{"compound": "VCuZn2Ga2", "space_group": "C2/m", "method": "r²SCAN", "modulus of elasticity in shear [GPa]": 36, "elastic modulus [GPa]": 96}
{"compound": "rhombohedral NaTlTa₂O₆", "space_group": "R-3", "method": "r²SCAN", "modulus of elasticity in shear [GPa]": 25.7, "elastic modulus [GPa]": 64}
{"compound": "GdPtGa", "space_group": "P-62m", "method": "r²SCAN", "modulus of elasticity in shear [GPa]": 37, "elastic modulus [GPa]": 101}
{"compound": "LiBrO4", "space_group": "I-4", "method": "r²SCAN", "modulus of elasticity in shear [GPa]": 4, "elastic modulus [GPa]": 10}
{"compound": "cubic CaCu₃Ge₄O₁₂", "space_group": "Im-3", "method": "r²SCAN", "modulus of elasticity in shear [GPa]": 140, "elastic modulus [GPa]": 350}
{"compound": "tetragonal MgFeGe", "space_group": "P4/nmm", "method": "r²SCAN", "modulus of elasticity in shear [GPa]": 46.1, "elastic modulus [GPa]": 117}
{"compound": "triclinic LiMo₂O₄", "space_group": "P-1", "method": "r2SCAN+rVV10", "modulus of elasticity in shear [GPa]": 58.5, "elastic modulus [GPa]": 149}
{"compound": "orthorhombic Gd₂NiAu", "space_group": "Amm2", "method": "r²SCAN", "modulus of elasticity in shear [GPa]": 21, "elastic modulus [GPa]": 57}
{"compound": "tetragonal MgCoSi", "space_group": "P4/nmm", "method": "r²SCAN", "modulus of elasticity in shear [GPa]": 66, "elastic modulus [GPa]": 165}
{"compound": "rhombohedral LiNdTeS", "space_group": "R-3m", "method": "r²SCAN", "modulus of elasticity in shear [GPa]": 20, "elastic modulus [GPa]": 52}
{"compound": "Cs₂AgBiCl₆ double perovskite", "method": "r²SCAN", "modulus of elasticity in shear [GPa]": 10, "elastic modulus [GPa]": 28}
{"compound": "tetragonal Cs₂Ag₂TiS₄", "space_group": "P4₂/mcm", "method": "r2SCAN+rVV10", "modulus of elasticity in shear [GPa]": 16.1, "elastic modulus [GPa]": 41}
{"compound": "trigonal Cs₂PtBr₆", "space_group": "P-3m1", "method": "r2SCAN+rVV10", "modulus of elasticity in shear [GPa]": 6.2, "elastic modulus [GPa]": 16.4}
{"compound": "tetragonal Zr₄N₅", "space_group": "I4/m", "method": "r²SCAN", "modulus of elasticity in shear [GPa]": 128, "elastic modulus [GPa]": 319}
{"compound": "orthorhombic AgBaYTe₃", "space_group": "Cmcm", "method": "r2SCAN+rVV10", "modulus of elasticity in shear [GPa]": 21, "elastic modulus [GPa]": 53}
{"compound": "tetragonal W₃P₂", "space_group": "P-4m2", "method": "r²SCAN", "modulus of elasticity in shear [GPa]": 130, "elastic modulus [GPa]": 335}
{"compound": "goethite (FeO(OH))", "method": "r2SCAN+U", "modulus of elasticity in shear [GPa]": 71, "elastic modulus [GPa]": 178}
{"compound": "rhombohedral CaPb(BO₃)₂", "space_group": "R-3", "method": "r²SCAN", "modulus of elasticity in shear [GPa]": 54, "elastic modulus [GPa]": 139}
{"compound": "ScCuSn", "space_group": "P63mc", "method": "r²SCAN", "modulus of elasticity in shear [GPa]": 62, "elastic modulus [GPa]": 152}
{"compound": "orthorhombic CaPtO₂(OH)₂", "space_group": "Fdd2", "system": "spin polarization neglected", "method": "r2SCAN+rVV10", "modulus of elasticity in shear [GPa]": 51, "elastic modulus [GPa]": 136}
{"compound": "B19 MoIr", "method": "GGA-PBE", "modulus of elasticity in shear [GPa]": 175, "elastic modulus [GPa]": 443}
{"compound": "cubic Na₂ZnCl₄", "space_group": "Fd-3m", "method": "r²SCAN", "modulus of elasticity in shear [GPa]": 12.7, "elastic modulus [GPa]": 33}
{"compound": "rhombohedral Ni₂O₃", "space_group": "R-3c", "method": "GGA-PBE", "modulus of elasticity in shear [GPa]": 77, "elastic modulus [GPa]": 206}
{"compound": "rhombohedral Zr₃O", "space_group": "R-3c", "method": "GGA-PBE", "modulus of elasticity in shear [GPa]": 58, "elastic modulus [GPa]": 152}
{"compound": "Rb2LiYF6", "space_group": "Fm-3m", "method": "r²SCAN", "modulus of elasticity in shear [GPa]": 20, "elastic modulus [GPa]": 52}
{"compound": "cubic Cs₂ZrF₆", "space_group": "Fm-3m", "method": "r²SCAN", "modulus of elasticity in shear [GPa]": 5, "elastic modulus [GPa]": 14}
{"compound": "orthorhombic FeSeS", "space_group": "Pmn2₁", "method": "r²SCAN", "modulus of elasticity in shear [GPa]": 116, "elastic modulus [GPa]": 271}
{"compound": "RhTe2", "space_group": "Pa-3", "method": "GGA-PBE", "modulus of elasticity in shear [GPa]": 49.4, "elastic modulus [GPa]": 127}
{"compound": "cubic ZrNi₄Zn", "space_group": "F-43m", "method": "r²SCAN", "modulus of elasticity in shear [GPa]": 78, "elastic modulus [GPa]": 205}
{"compound": "cubic double perovskite Ba₂YNbO₆", "measured": "Young's modulus 217 GPa (nanoindentation)", "method": "r²SCAN", "modulus of elasticity in shear [GPa]": 85, "elastic modulus [GPa]": 214}
{"compound": "tetragonal ZrCo₄P₂", "space_group": "P4₂/mnm", "system": "spin polarization neglected", "method": "r²SCAN", "modulus of elasticity in shear [GPa]": 106, "elastic modulus [GPa]": 277}
{"compound": "tetragonal LuPt₂Cd", "space_group": "I4/mmm", "method": "r²SCAN", "modulus of elasticity in shear [GPa]": 55, "elastic modulus [GPa]": 147}